{"compound": "K₄TeSe", "space_group": "P4/mmm", "method": "LDA", "volume [Å³ per atom]": 37.8}
{"compound": "zinc-blende SiC", "system": "-0.8% uniaxial strain along [110]", "method": "r²SCAN", "volume [Å³ per atom]": 10.3, "measured": "unstrained SiC (F-43m): volume = 10.35 Å³/atom (diffraction)"}
{"compound": "GaAl2PSb2", "space_group": "Cm", "method": "PBE", "volume [Å³ per atom]": 26.7}
{"compound": "delafossite CuGaO₂", "method": "PBEsol", "volume [Å³ per atom]": 10.9, "measured": "volume = 11.32 Å³/atom (diffraction)"}
{"compound": "low cristobalite (SiO₂)", "method": "LDA", "volume [Å³ per atom]": 13.8, "measured": "volume = 14.40 Å³/atom (338 K, diffraction)"}
{"compound": "Ti2AlC MAX phase", "space_group": "P63/mmc", "system": "-1% biaxial strain in the (0001) plane", "method": "LDA", "volume [Å³ per atom]": 13.1}
{"compound": "rhombohedral Al4C3", "space_group": "R-3m", "system": "-1% biaxial strain in the (0001) plane", "method": "PBEsol", "volume [Å³ per atom]": 11.3, "measured": "unstrained Al4C3 (R-3m): volume = 11.42 Å³/atom (diffraction)"}
{"compound": "IrCu", "space_group": "P4/mmm", "method": "PBEsol", "volume [Å³ per atom]": 12.9}
{"compound": "argutite (GeO₂)", "system": "+0.5% biaxial strain in the (001) plane", "method": "rigid-ion Morse (force field)", "volume [Å³ per atom]": 9.5, "measured": "unstrained GeO2 (P42/mnm): volume = 9.22 Å³/atom (diffraction)"}
{"compound": "WMoGe2Si2", "space_group": "P4/mmm", "method": "MACE-MPA-0 (machine-learned potential)", "volume [Å³ per atom]": 14.5}
{"compound": "Hg₂STe", "space_group": "P3m1", "method": "Stillinger-Weber (force field)", "volume [Å³ per atom]": 29.0}
{"compound": "rutile SnO2", "space_group": "P42/mnm", "system": "-0.8% biaxial strain in the (001) plane", "method": "LDA", "volume [Å³ per atom]": 11.6, "measured": "unstrained SnO2 (P42/mnm): volume = 11.92 Å³/atom (diffraction)"}
{"compound": "LaPb3", "space_group": "Pm-3m", "method": "PBE", "volume [Å³ per atom]": 30.8, "measured": "volume = 29.52 Å³/atom (diffraction)"}
{"compound": "CdZnTe₂", "space_group": "P4̄m2", "method": "PET-OMAD-S (machine-learned potential)", "volume [Å³ per atom]": 31.0}
{"compound": "Pd", "space_group": "Fm-3m", "system": "-2% biaxial strain in the (001) plane", "method": "MEAM (force field)", "volume [Å³ per atom]": 14.5, "measured": "unstrained Pd (Fm-3m): volume = 14.75 Å³/atom (diffraction)"}
{"compound": "HfRuNiSi2", "space_group": "I-4m2", "method": "PET-OMAD-S (machine-learned potential)", "volume [Å³ per atom]": 14.1}
{"compound": "Hf₂WCN₂", "space_group": "P3m1", "method": "PBE", "volume [Å³ per atom]": 11.5}
{"compound": "BaSi", "space_group": "Cmcm", "method": "PBE", "volume [Å³ per atom]": 31.8, "measured": "volume = 30.97 Å³/atom (diffraction)"}
{"compound": "fluorite CdF₂", "system": "+2.25% biaxial strain in the (001) plane", "method": "PET-OMat-S (machine-learned potential)", "volume [Å³ per atom]": 14.2, "measured": "unstrained CdF2 (Fm-3m): volume = 13.03 Å³/atom (diffraction)"}
{"compound": "GeC", "space_group": "R-3m", "system": "+2% uniaxial strain along [1-100]", "method": "PET-MAD-S 1.6 (machine-learned potential)", "volume [Å³ per atom]": 12.4}
{"compound": "InP", "system": "-1.2% uniaxial strain along [111]", "method": "GFN1-xTB (tight binding)", "volume [Å³ per atom]": 26.5, "measured": "unstrained InP (F-43m): volume = 25.03 Å³/atom (diffraction)"}
{"compound": "L12 ZrIr3", "space_group": "Pm-3m", "method": "r²SCAN", "volume [Å³ per atom]": 15.5, "measured": "volume = 15.33 Å³/atom (diffraction)"}
{"compound": "Zr₂HfC₃", "space_group": "I4/mmm", "method": "PET-OMAD-S (machine-learned potential)", "volume [Å³ per atom]": 12.6}
{"compound": "MgZnO₂", "space_group": "P3m1", "system": "-0.75% biaxial strain in the (0001) plane", "method": "PBEsol", "volume [Å³ per atom]": 11.8}
{"compound": "Sr₂Bi", "space_group": "I4/mmm", "method": "PET-OMAD-S (machine-learned potential)", "volume [Å³ per atom]": 37.8, "measured": "volume = 36.98 Å³/atom (diffraction)"}
{"compound": "Ta3TiC4", "space_group": "P4/mmm", "method": "r²SCAN", "volume [Å³ per atom]": 10.9}
{"compound": "wurtzite AlAs", "space_group": "P63mc", "method": "LAK", "volume [Å³ per atom]": 23.6, "measured": "AlAs (F-43m): volume = 22.67 Å³/atom (diffraction)"}
{"compound": "L12 Pd₃Sn", "space_group": "Pm3̄m", "method": "rSCAN", "volume [Å³ per atom]": 16.1, "measured": "volume = 15.61 Å³/atom (diffraction)"}
{"compound": "Cu", "method": "PBE", "volume [Å³ per atom]": 12.0, "measured": "volume = 11.58 Å³/atom (diffraction)"}
{"compound": "matlockite-type BaFI", "method": "LDA", "volume [Å³ per atom]": 26.7, "measured": "volume = 28.74 Å³/atom (diffraction)"}
{"compound": "Pt₂Al₃", "space_group": "P3̄m1", "system": "-1.5% biaxial strain in the (0001) plane", "method": "PBEsol", "volume [Å³ per atom]": 15.6}
{"compound": "MgZn2S3", "space_group": "I-4m2", "method": "PBE+D4", "volume [Å³ per atom]": 20.6}